Q: What does DFT-PBEsol give for the (100) surface of Au₉Sn [#12] (14.0 Å film)?
A: The mean distance to the nearest neighbour is 2.781 Å, the distance between the film's outermost nuclei is 12.82 Å and the shortest distance between two atoms is 2.712 Å.

Task: estimate the DFT-r2SCAN result for a neutral Xe interstitial in RbBeI3 [C2/m] (30-atom cell).
Answer: calculated widest gap near the Fermi level 4.397 eV and calculated gap between filled and empty levels 4.397 eV

Q: What does PET-OMat-S (machine-learned potential) give for the (11-20) surface of BaRhZn₂ [#160] (8.7 Å film)?
A: The surface energy is 0.63 J/m2.

Q: What does HISS give for the (10-10) surface of Ti₂Co₃Ge [#194] (4.2 Å film)?
A: The density of states within about 0.2 eV of the Fermi level is 0.510 states/eV per atom.

Q: What does r2SCAN+D3(BJ)+SOC give for the (110) surface of La₄YIn₅ [#123] (5.4 Å film) (remark: doubtful: it includes the strain energy of another functional's geometry)?
A: The surface energy is 0.97 J/m2.

Task: estimate the DFT-PBEsol result for the (10-10) surface of Rb₂LiTiCl₆ [#164] (12.1 Å film).
Answer: magnetic moment 0.10 μB/atom

Q: What does DFT-PBEsol give for CuGaSe₂ [#121]?
A: The volume is 23.2 Å³/atom.
Experiment gives CuGaSe2 (I-42d) a volume of 21.76 Å³/atom (293 K, diffraction).

Task: estimate the HISS result for LaYO₃ [#12].
Answer: shear modulus (Hill average) 49.85 GPa, Young's modulus (Hill average) 133.4 GPa, energy of mixing from La2O3 and Y2O3 in the P-3m1 structure 30.47 meV/atom, Poisson's ratio (Hill average) 0.339, longitudinal speed of sound in a polycrystal 5.766 km/s and transverse speed of sound in a polycrystal 2.849 km/s

Task: estimate the DFT-r2SCAN result for CaY2AlO [P4/mmm].
Answer: density of states within about 0.4 eV of the Fermi level 0.423 states/eV per atom, shear modulus (Hill average) 57.61 GPa, Young's modulus (Hill average) 138.8 GPa, elastic constant C11 158.7 GPa, elastic constant C12 49.60 GPa and elastic constant C13 37.87 GPa

Q: What does DFT-r2SCAN give for a neutral native C interstitial in Hf₄C₃O [#65] (32-atom cell)?
A: The density of states within about 0.4 eV of the Fermi level is 0.205 states/eV per atom.

Q: What does AM05 give for a (100) film of YFe4Ge2 (about 7 Å thick)?
A: The work function is 4.34 eV.

Q: What does DFT-r2SCAN give for Y3CuO [Cmcm]?
A: The lattice constant a is 3.599 Å, the lattice constant b is 12.06 Å, the lattice constant c is 9.393 Å, the density is 5.642 g/cm³, the mean distance to the nearest neighbour is 2.539 Å and the shortest distance between two atoms is 2.449 Å.

Task: estimate the MACE-MPA-0 (machine-learned potential) result for Mn2Ta2O7 [C2/m] (remark: not the ground state).
Answer: lowest optical phonon at the zone centre (negative if imaginary) 60.11 cm⁻¹

Q: What does DFT (LDA) give for an In substitutional on Ag (14-fold site) in Ca₂ScAg₃ [#123] (1 in 12) (remark: doubtful: it includes the strain energy of another functional's geometry)?
A: The substitution energy is -0.29 eV.

Q: What does DFT-HSE06 give for a Ga substitutional on Cd (site 3 of 6) in Cd₃SSe₂ [#156] (1 in 18)?
A: The calculated widest gap near the Fermi level is 1.097 eV and the calculated gap between filled and empty levels is 0.000 eV.

Q: What does DFT-HSE06 give for Ag₃PSe₄ [#121]?
A: The calculated band gap is 1.31 eV.

Task: estimate the r2SCAN+rVV10 result for the (11-20) surface of Ir3Co4 [R-3m] (6.6 Å film).
Answer: largest spin moment on one atom 2.174 μB

Q: What does r2SCAN+SOC give for the (100) surface of AuAg4Al [Cmmm] (7.8 Å film)?
A: The work function is 4.39 eV.

Task: estimate the PBEsol+D3 result for a neutral vacant P site (9-fold site) in Cs₃RbAg₂P₂ [#6] (32-atom cell, from the pure elements) (remark: doubtful: it includes the strain energy of another functional's geometry).
Answer: formation energy 3.23 eV

Q: What does TM give for Fe₄Co₃Pd [#141] (remark: doubtful: it includes the strain energy of another functional's geometry)?
A: The formation energy is -0.02 eV/atom.

Q: What does DFT-PBEsol give for the (001) surface of beta-SrHN (11.1 Å film)?
A: The electron affinity is 1.21 eV.

Q: What does DFT-r2SCAN give for the (100) surface of Co₂NiAg [#139] (5.4 Å film)?
A: The surface energy is 1.76 J/m2.

Task: estimate the DFT-HSE06 result for Ba₃TaN₃ [#63].
Answer: calculated band gap 1.08 eV

Task: estimate the DFT-PBEsol result for the (001) surface of Au5In2 [C2/c] (15.0 Å film).
Answer: work function 4.51 eV

Q: What does DFT-PBEsol give for In₃AlP₂SbAs [#8]?
A: The formation energy is -0.19 eV/atom.

Task: estimate the DFT-r2SCAN result for the (101) surface of Hf₅SnSb₂ [#140] (12.5 Å film).
Answer: mean distance to the nearest neighbour 2.889 Å, distance between the film's outermost nuclei 10.89 Å and shortest distance between two atoms 2.844 Å

Q: What does DFT-HSE06 give for the (10-10) surface of Ag2Cr2TiSe6 [P-31m] (16.3 Å film)?
A: The ionization potential is 5.33 eV.

Task: estimate the optPBE-vdW result for Ca₃Cu₂O₅ [#71].
Answer: density of states within about 0.2 eV of the Fermi level 0.233 states/eV per atom

Q: What does optB88-vdW give for a neutral vacant Te site (site 2 of 8) in CdHgZn₆Te₈ [#8] (32-atom cell, from the pure elements) (remark: doubtful: it includes the strain energy of another functional's geometry)?
A: The formation energy is 2.58 eV.

Task: estimate the rMS-RPBEl result for a neutral Ru-on-Si antisite (next to 6 Ru and 3 Zr) in ZrRuSi [Cc] (36-atom cell) (remark: doubtful: the average over energy may be far from the value at the Fermi level itself, and can even change the other way).
Answer: density of states within about 0.4 eV of the Fermi level 0.423 states/eV per atom

Task: estimate the DFT-PBEsol result for Sr₄CaBi₂O₂ [#123].
Answer: electron effective mass 0.14 m_e

Q: What does DFT-PBEsol give for a neutral vacant N site (site 3 of 3) in HfZr₂N₃ [#187] (48-atom cell)?
A: The density of states within about 0.4 eV of the Fermi level is 0.279 states/eV per atom.